Computed values

Formula & Symmetry & System & measured & Functional & Remark & Computed minimum vertical band gap [eV] \\
\hline
Zn$_2$SeTe & R3m & - & ZnSe0.5Te0.5 (alloy, F-43m): band gap = 2.12 eV & PBE0@PBE & - & 2.146 \\
Na$_2$Te & Fm$\bar{3}$m & uniaxial strain ε = -1.6% along [110] & - & HSE06@PBE & - & 2.820 \\
GaSrSiH & P3m1 & - & - & HSE06@PBE & - & 1.740 \\
zinc blende AlAs & F$\bar{4}$3m & uniaxial strain ∥ [111]: -3%, transverse dimensions constant & unstrained AlAs (F-43m): smallest direct gap = 3.02 eV (at room temperature) & GW (G₀W₀@PBE) & - & 2.739 \\
rock salt TlCl & - & - & TlCl (Pm-3m): smallest direct gap = 3.42 eV & PBE+SOC & - & 2.134 \\
AlYN$_2$ & P3m1 & -3% biaxial strain parallel to (0001) & - & PBEsol+SOC & - & 2.506 \\
rock-salt BaO & Fm-3m & at 1.5 GPa & BaO (NaCl type, Fm-3m) at ambient pressure: smallest direct gap = 3.98 eV (single crystal, 2 K, direct gap at X point) & HSE06@PBE & - & 3.261 \\
AlB$_3$N$_4$ & P$\bar{4}$3m & - & - & GW (G₀W₀@PBE) & - & 5.122 \\
TiSi$_2$C$_3$ & I$\bar{4}$m2 & +0.5% biaxial strain parallel to (001) & - & DFT-HSE06 & - & 1.708 \\
zinc blende BP & F$\bar{4}$3m & under 20 GPa pressure & BP (F-43m): smallest direct gap = 4.25 eV (film, photo- and electroreflectance) & PBE0 & - & 5.237 \\
InBN$_2$ & P$\bar{4}$m2 & +1% biaxial strain parallel to (001) & - & DFT-PBEsol & - & 0.802 \\
B$_3$N$_2$P & I$\bar{4}$m2 & - & - & DFT-PBEsol & - & 1.487 \\
2H-SiC & - & under 20 GPa pressure & SiC (3C, F-43m) at ambient pressure: smallest direct gap = 6.0 eV (298 K) & PBE0 & - & 6.043 \\
cubic BiK$_3$ & - & - & - & DFT-r2SCAN & - & 0.724 \\
wurtzite AlN & - & - & band gap = 6.02 eV (wurtzite, 298 K) & DFT-PBE & - & 4.009 \\
β-MoSi$_2$ & - & - & - & DFT-PBEsol & doubtful: the gap is so narrow that the bands may be crossed or inverted & 0.533 \\
3R-CuLaO$_2$ & - & - & - & MS2 & - & 2.727 \\
NaNCO & R3m & -0.75% biaxial strain parallel to (0001) & - & PBE0@PBE & - & 6.905 \\
Al$_3$GaN$_4$ & I$\bar{4}$2m & -3% biaxial strain parallel to (100) & Al0.75Ga0.25N (alloy, wurtzite, P63mc): band gap = 5.25 eV (film, 300 K, deep-UV photoluminescence) & HSE06@PBE & - & 4.513 \\
alpha-Li$_2$O & - & under 5 GPa pressure & - & GW (G₀W₀@PBE) & - & 8.385 \\
cubic SrCl$_2$ & - & - & band gap = 7.5 eV & HSE06@PBE & - & 6.847 \\
Be2C & Fm-3m & at 15 GPa & - & RPBE & - & 4.245 \\
GeS & R3m & - & GeS (Pnma): smallest direct gap = 1.59 eV (single crystal, 295 K, photoreflectance) & HSE06@PBE & doubtful: the step to a band edge, which was taken from another method's bands, may not hold here & 0.210 \\
cubic InP & F$\bar{4}$3m & - & band gap = 1.35 eV (sphalerite, at Γ) & WC & - & 0.528 \\